At the hybrid DFT (HSE06) level, BiAuNa2 (Cmme, orthorhombic) shows a calculated min. direct gap of 0.60 eV. According to r2SCANh, Zn2CaP2 (P-3m1, trigonal) has a calculated min. direct gap of 1.96 eV, a volumetric mass density of 4.06 g/cc and an energy above the convex hull of competing phases of -109 meV/atom. According to DFT (r2SCAN), BeSiO3 (Ibam) has a heat of formation of -2.99 eV per atom. According to DFT (r2SCAN), BaCuSi2O6 (I4/m) has a volumetric mass density of 4.21 g/cc, an energy above the convex hull of competing phases of 7 meV/atom and an E_coh per atom of 5.92 eV per atom. At the DFT (PBE) level, LaAu2Al3 (P6/mmm) shows a heat of formation of -0.66 eV per atom. At the r2SCAN+rVV10 level, Mg3CdSe4 (P-43m) shows a mean atomic volume of 26.6 A^3/atom. According to HSEsol, HgAgRbTe2 (I-4m2, tetragonal) has a calculated min. direct gap of 0.97 eV, a volumetric mass density of 6.89 g/cc and an energy above the convex hull of competing phases of 10 meV/atom. According to DFT (PBE), VTiCl6 (Fdd2, orthorhombic) has a maximum atomic magnetic moment μ_max of 2.06 μB, a μ_0M_s of 0.17 T and an energy advantage of parallel spin alignment over the best alternative arrangement of 18 meV per magnetic atom. According to r2SCAN+U+rVV10, FeMnRbCl6 (F-43m, cubic) has a volumetric mass density of 2.92 g/cc and an energy above the convex hull of competing phases of 76 meV/atom. At the DFT (r2SCAN) level, MoOsKBr6 (P3m1, trigonal) shows a heat of formation of -0.69 eV per atom. At the hybrid DFT (HSE06) level, Ca2Zn2SnN4 (R-3m) shows a calculated bandgap energy of 1.95 eV. According to DFT (r2SCAN), TcFe2ZnO6 (R3, rhombohedral) has a heat of formation of -1.63 eV per atom. At the r2SCAN+rVV10 level, MnO4H4 (Pc, monoclinic) shows a heat of formation of -1.33 eV per atom. At the DFT (r2SCAN) level, BePt2Li (P4/mmm, tetragonal) shows a mean atomic volume of 11.8 A^3/atom. According to DFT (r2SCAN), NpGdO4 (P4/mmm, tetragonal) has a heat of formation of -3.56 eV per atom. In the lab, ThGeS (I4/mmm) shows a volume of 22.18 Å³/atom (diffraction). At the DFT (r2SCAN) level, ThGeS (I4/mmm, tetragonal) shows a mean atomic volume of 22.5 A^3/atom. According to r2SCAN+rVV10, Pt2Na3RbC4 (C2, monoclinic) has a volumetric mass density of 4.72 g/cc, an energy above the convex hull of competing phases of 104 meV/atom and an E_coh per atom of 4.77 eV per atom. At the r2SCAN+rVV10 level, K2AgCuCl6 (P21/c) shows a mean atomic volume of 23.7 A^3/atom. According to PBEsol+DMFT at 600 K with a fixed double counting, paramagnetic, NbCoTe2 (P2_1/c, monoclinic) has a DMFT bandgap Eg in the PM phase of 0.0 eV, a DMFT mass renormalization of 1.4, a γ_DMFT per f.u. of 12.2 mJ/(mol K²), a largest equal-time local moment along one axis in DMFT of 1.75 μB and a max. long-lived local moment mz (DMFT, PM phase) of 0.4 μB. According to DFT (r2SCAN), CsInBr4 (I-4) has an ion-clamped dielectric constant (r²SCAN) of 3.18. According to r2SCAN+U, Ni3Ba4O9 (C2, monoclinic) has a volumetric mass density of 6.32 g/cc and an energy above the convex hull of competing phases of 22 meV/atom. At the r2SCAN+rVV10 level, GaK2Cl5 (C2/c, monoclinic) shows a mean atomic volume of 26.6 A^3/atom. At the DFT (r2SCAN) level, Hf2Au2In (P42/mnm) shows a magnetic moment of 0.00 μ_B/atom. At the r2SCAN+rVV10 level, bismuth ferrite (Pcca, orthorhombic) shows a heat of formation of -1.31 eV per atom.